compound & symmetry & system & functional & theoretical band gap [eV] & observed \\
\hline
Sr2AlNbO6 & Fm-3m & - & GW (G0W0 from PBEsol) & 4.91 & - \\
Ta2TiN3 & P-62c & - & DFT (r2SCAN) & 0.00 & - \\
AgBa₂Sb & Fm3̄m & on the lattice of Ca2AgSb & HSEsol & 0.16 & - \\
ZnMg₃Se₂Te₂ & Amm2 & - & hybrid DFT (HSE06) & 2.36 & - \\
Cu3Sn & Pm-3m & - & mBEEF & 0.00 & Cu3Sn (phase not stated): band gap = 0 eV (a metal, no gap) \\
AlRbSi & P6₃/mmc & on the lattice of KAlSi & vdW-DF & 0.47 & - \\
Al₂GaAs₃ & P3m1 & -2% biaxial strain in the (10-10) plane & WC & 1.08 & - \\
AlGa₂InP₄ & P3m1 & - & r2SCAN+D3(BJ) & 1.42 & - \\
4H-copper & P6₃/mmc & - & DFT (r2SCAN) & 0.00 & Cu (Fm-3m): band gap = 0 eV (a metal, no gap) \\
Al₂InP₂Sb & I4̄m2 & - & DFT (r2SCAN) & 1.30 & - \\
SnTiF6 & Fm-3m & - & TASK & 3.18 & - \\
GaPtCoTi & I4̄m2 & at 8 GPa & BLYP & 0.00 & - \\
Sn₂Zr & Fddd & - & DFT (r2SCAN) & 0.00 & - \\
MgLu3Y2 & P4/mmm & - & hybrid DFT (HSE06) & 0.00 & - \\
NiCs₂F₅ & P4/mmm & -3.6% uniaxial strain along [001], other dimensions held & PBEsol+U & 1.40 & - \\
Ga₂CuLiSe₂S₂ & C2 & -1.2% biaxial strain in the (010) plane & hybrid DFT (HSE06) & 2.55 & - \\
Ag₄PdY & F4̄3m & on the lattice of CaPdAg4 & vdW-DF2 & 0.00 & - \\
Mg2ScAl3O8 & R-3m & - & GW (G0W0 from r2SCAN) & 7.30 & - \\
α-Zn2V2O7 & C2/c & +0.75% shear strain between [010] and [100] & DFT (r2SCAN) & 2.80 & - \\
GaAlSrB₂O₇ & R3 & - & DFT-LDA & 4.21 & - \\
GeSi4 & C2/m & - & hybrid DFT (HSE06) & 1.13 & Si0.8Ge0.2 (alloy, amorphous): optical gap = 1.62 eV (film, hydrogenated (a-Si1-xGex:H), glow discharge) \\
BeO & P42/mnm & +2% biaxial strain in the (110) plane & DFT-LDA & 6.77 & unstrained BeO (wurtzite, P63mc): band gap = 10.5 eV (approximate value) \\
HfZrO4 & Cmmm & - & hybrid DFT (HSE06) & 5.28 & - \\
AgLi₂F₃ & Immm & - & DFT-LDA & 1.41 & - \\
cesium dichloroiodate & P6₃/mmc & - & SCAN+rVV10 & 2.72 & - \\
red zinc diphosphide & - & +1% biaxial strain in the (001) plane & DFT (r2SCAN) & 1.61 & unstrained ZnP2 (P41212): band gap = 2.14 eV (300 K, indirect absorption edge) \\
B₆NP₅ & Pmm2 & - & GW (G0W0 from r2SCAN) & 1.79 & - \\
Bi₂Ag₂S₃Se & C2 & on the lattice of Ag2Tl2S3Se & evGW0@r2SCAN & 0.97 & - \\
AlLiRb₂H₆ & P3̄m1 & - & PBEsol+D3(BJ) & 1.70 & - \\
In₄NSbAs₂ & Pmm2 & - & hybrid DFT (HSE06) & 0.00 & - \\
SnZnZrAg & Pmmm & - & HSEsol & 0.00 & - \\
NbCoO₃ & R3̄ & - & GW (G0W0 from r2SCAN) & 0.53 & - \\